First-principles data

formula; symmetry; functional; remark; result; experiment
Ba₄Zn₃F₁₄; P6̄2m, no. 189; r2SCAN; -; "ion-clamped dielectric constant 2.41; vibrational part of the static dielectric constant 8.47; real part of the refractive index 1.55; birefringence 0.002; R (below Eg) 0.047; αel 24.7 Å³ per formula unit"; -
MnSnF6; R-3; r2SCAN+U and HSE06; -; "ion-clamped dielectric constant 2.13; vibrational part of the static dielectric constant 3.43; real part of the refractive index 1.46; birefringence 0.013; R (below Eg) 0.035; αel 7.55 Å³ per formula unit"; -
Ba₃AgUS₆; R3̄c, no. 167; r2SCAN+rVV10 and PBEsol+U; -; "ion-clamped dielectric constant 6.40; vibrational part of the static dielectric constant 8.95; real part of the refractive index 2.53; birefringence 0.113; R (below Eg) 0.188; αel 45.9 Å³ per formula unit"; -
BaCa₂Sb₂; P3̄m1, no. 164; HSE06; -; "ion-clamped dielectric constant 6.85; real part of the refractive index 2.62; birefringence 0.055; R (below Eg) 0.200; αel 30.4 Å³ per formula unit"; -
glaserite-type K₃YV₂O₈; -; HSE06; -; "ion-clamped dielectric constant 3.03; real part of the refractive index 1.74; birefringence 0.001; R (below Eg) 0.073; αel 22.0 Å³ per formula unit"; -
LiFeP₂O₇ (lithium iron(III) pyrophosphate); P2₁, no. 4; HSE06; -; "ion-clamped dielectric constant 2.89; real part of the refractive index 1.70; birefringence 0.062; R (below Eg) 0.067; αel 11.9 Å³ per formula unit"; -
α-molybdenum trioxide; Pnma, no. 62; HSE06; -; "ion-clamped dielectric constant 4.67; real part of the refractive index 2.16; birefringence 0.274; R (below Eg) 0.135; αel 6.49 Å³ per formula unit"; electronic permittivity 5.31, refractive index 2.3
MnTiSnO6; P42nm; HSE06; -; "ion-clamped dielectric constant 5.87; real part of the refractive index 2.42; birefringence 0.160; R (below Eg) 0.173; αel 14.1 Å³ per formula unit"; -
Ca₃TeO₆ (calcium orthotellurate); R3̄, no. 148; HSE06; -; "ion-clamped dielectric constant 3.08; real part of the refractive index 1.75; birefringence 0.022; R (below Eg) 0.075; αel 13.7 Å³ per formula unit"; -
Sr₂TmTaO₆; P2₁/c, no. 14; HSE06; -; "ion-clamped dielectric constant 3.84; real part of the refractive index 1.96; birefringence 0.008; R (below Eg) 0.105; αel 16.0 Å³ per formula unit"; -
Cd₂P₃Cl; C2/c, no. 15; HSE06; -; "ion-clamped dielectric constant 7.11; real part of the refractive index 2.67; birefringence 0.226; R (below Eg) 0.207; αel 21.7 Å³ per formula unit"; -
MgGaAlSe₄; I4̄, no. 82; HSE06; -; "ion-clamped dielectric constant 5.38; real part of the refractive index 2.32; birefringence 0.041; R (below Eg) 0.158; αel 24.9 Å³ per formula unit"; -
CaAgRhF6; P42nm; r2SCAN; has imaginary modes; "ion-clamped dielectric constant 2.87; vibrational part of the static dielectric constant 3.04; real part of the refractive index 1.69; birefringence 0.003; R (below Eg) 0.066; αel 12.3 Å³ per formula unit"; -
ScVO₄ (scandium vanadate); P2/c, no. 13; r2SCAN; -; "ion-clamped dielectric constant 6.02; vibrational part of the static dielectric constant 55.1; real part of the refractive index 2.45; birefringence 0.207; R (below Eg) 0.177; αel 9.15 Å³ per formula unit"; -
Gd₂Zr₂O₇ (gadolinium zirconate); C2/m, no. 12; HSE06; -; "ion-clamped dielectric constant 3.42; real part of the refractive index 1.85; birefringence 0.059; R (below Eg) 0.089; αel 19.7 Å³ per formula unit"; -
CuAsO₄; C2/m, no. 12; r2SCAN and r2SCAN+rVV10; -; "ion-clamped dielectric constant 7.24; vibrational part of the static dielectric constant 5.48; real part of the refractive index 2.69; birefringence 1.429; R (below Eg) 0.210; αel 10.1 Å³ per formula unit"; -
Sr₂ScGaSe₅; Cmc2₁, no. 36; HSE06; -; "ion-clamped dielectric constant 6.13; real part of the refractive index 2.48; birefringence 0.113; R (below Eg) 0.180; αel 34.7 Å³ per formula unit"; -
Mn4O7; P-1; HSE06; -; "ion-clamped dielectric constant 8.37; real part of the refractive index 2.89; birefringence 0.336; R (below Eg) 0.236; αel 18.7 Å³ per formula unit"; -
BiP3O9; C2221; r2SCAN; -; "ion-clamped dielectric constant 3.00; vibrational part of the static dielectric constant 10.2; real part of the refractive index 1.73; birefringence 0.034; R (below Eg) 0.072; αel 16.6 Å³ per formula unit"; -
SrAg₂SnSe₃S; P1, no. 1; r2SCAN and r2SCAN+rVV10; -; "ion-clamped dielectric constant 7.30; vibrational part of the static dielectric constant 7.44; real part of the refractive index 2.70; birefringence 0.368; R (below Eg) 0.211; αel 33.3 Å³ per formula unit"; -
tetragonal Ba₂YCu₃O₆; -; HSE06; -; "ion-clamped dielectric constant 4.56; real part of the refractive index 2.14; birefringence 0.197; R (below Eg) 0.131; αel 22.8 Å³ per formula unit"; -
6H-strontium manganite; P6₃/mmc, no. 194; r2SCAN+U and HSE06; has imaginary modes; "ion-clamped dielectric constant 5.81; real part of the refractive index 2.41; birefringence 0.203; R (below Eg) 0.171; αel 8.38 Å³ per formula unit; highest polar LO phonon frequency 810 1/cm"; SrMnO3 (cubic perovskite, Pm-3m): electronic permittivity 7.6 (ceramic, 300 K, infrared reflectivity above the phonon frequencies)
La₃NSe₃; Pnma, no. 62; HSE06; -; "ion-clamped dielectric constant 6.70; real part of the refractive index 2.59; birefringence 0.018; R (below Eg) 0.196; αel 28.8 Å³ per formula unit"; -
MgBe2Te3; Cc; r2SCAN and r2SCAN+rVV10; -; "ion-clamped dielectric constant 6.28; vibrational part of the static dielectric constant 1.95; real part of the refractive index 2.51; birefringence 0.009; R (below Eg) 0.184; αel 23.5 Å³ per formula unit"; -